When Mg2Pb (Fm-3m) is measured, the C44 is 30.9 GPa. PBE0 predicts that Mg2Pb (Fm-3m) has a c33 of 79.2 GPa, a c44 of 35.6 GPa and a c66 of 35.6 GPa.
vdW-DF-cx predicts that Nb₂SnC MAX phase (P6₃/mmc) has a c33 of 274 GPa, a c44 of 110 GPa and a c66 of 82.9 GPa.
In the lab, VN (cubic, Fm-3m) shows a C44 of 132 GPa (epitaxial single-crystal film on MgO(001), 2.6 um thick, SAW velocity directional variation). revTPSS gives rock salt VN (Fm3̄m) a c33 of 588 GPa, a c44 of 119 GPa and a c66 of 119 GPa.
HSE06 hybrid DFT predicts that ZnCr2O4 (Fd-3m) has a c33 of 287 GPa, a c44 of 99.8 GPa and a c66 of 99.8 GPa.
PBE+D3 predicts that CuInTe2 (I-42d) has a c33 of 64.8 GPa, a c44 of 27.3 GPa and a c66 of 27.8 GPa.
r2SCAN meta-GGA gives Hf2SnC MAX phase (P63/mmc) a c33 of 273 GPa, a c44 of 105 GPa and a c66 of 95.8 GPa.
DFT (PBEsol) gives V₂GeC (P6₃/mmc) a c33 of 307 GPa, a c44 of 160 GPa and a c66 of 92.3 GPa.
HSE06+D3 predicts that B1 CrN has a c33 of 691 GPa, a c44 of 180 GPa and a c66 of 180 GPa.
BEEF-vdW gives AlB2-type MgB₂ a c33 of 268 GPa, a c44 of 73.2 GPa and a c66 of 185 GPa.
Experimentally, Au (Fm-3m) has a C44 of 42 GPa (fcc, 298 K). r2SCAN meta-GGA predicts that Au (Fm3̄m) has a c33 of 169 GPa, a c44 of 26.3 GPa and a c66 of 26.3 GPa.
optB86b-vdW predicts that CoF₂ (P4₂/mnm) has a c33 of 191 GPa, a c44 of 33.3 GPa and a c66 of 85.1 GPa.
When Sr(NO3)2 (Pa-3) is measured, the C44 is 15.9 GPa (293 K, ultrasonic). optB86b-vdW predicts that Sr(NO3)2 (Pa-3) has a c33 of 47.7 GPa, a c44 of 19.9 GPa and a c66 of 19.9 GPa.